DFT results

[r2SCAN] ScCsCl₃ in P6₃/mmc: volume = 29 Å³ per atom [measured: volume = 28.28 Å³/atom (diffraction)]